We ran MACE-MPA-0 (machine-learned potential) on Hf$_5$RhRu$_4$ in P4/mmm, No. 123 and found that its B$_0$ is 185 GPa.
We ran r2SCAN meta-GGA on HgAg$_4$ in Immm, No. 71 and found that its B$_0$ is 92 GPa.
When CS2 in Pa-3 (+1.6% biaxial strain in the (001) plane) is calculated with r2SCAN+D3(BJ), the E$_{strained}$ − E$_{unstrained}$ is 0.258 meV/atom and the average in-plane stress (tensile positive) is 0.144 GPa.
We ran rigid-ion Morse (force field) on BaSrTi2O6 in P4mm (+1.6% biaxial strain in the (001) plane, other dimensions held) (remark: doubtful) and found that its E$_{strained}$ − E$_{unstrained}$ is 6.961 meV/atom and its average in-plane stress (tensile positive) is 5.351 GPa.
We ran r2SCAN meta-GGA on TiIrSi in Pnma, No. 62 (at 10 GPa) and found that its V/N is 13.9 A^3/atom.
When Sc$_3$VFe$_4$ in R$\bar{3}$m, No. 166 is calculated with r2SCAN meta-GGA (remark: doubtful), the magnetic moment per atom is 0.60 μB per atom.
When La2GeCl2 in R-3m is calculated with PET-MAD-S 1.6 (machine-learned potential) (remark: doubtful: it includes the strain energy of another functional's geometry), the ΔH$_f$ is -1.97 eV per atom.
We ran N12-SX on Ga$_2$InPAs$_2$ in P3m1, No. 156 and found that its computed energy band gap is 1.09 eV.
When TlNO$_2$ in P3$_1$21, No. 152 (-1.2% biaxial strain in the (0001) plane) is calculated with SG4, the V/N is 16.1 A^3/atom.
When ordered In$_{0.5}$Al$_{0.5}$N in C2/m, No. 12 is calculated with DFT (PBEsol), the V/N is 10.5 A^3/atom.
We ran DFT (PBEsol) on MgMoN$_2$ in P6$_3$/mmc, No. 194 (-1.5% biaxial strain in the (0001) plane) and found that its V/N is 9.3 A^3/atom. Experimentally, unstrained MgMoN2 (P63/mmc) has a volume of 9.68 Å³/atom (298 K, diffraction).
We ran HSE06+D3 on CBrN in Pmmn, No. 59 (at 1.5 GPa) and found that its computed energy band gap is 6.28 eV.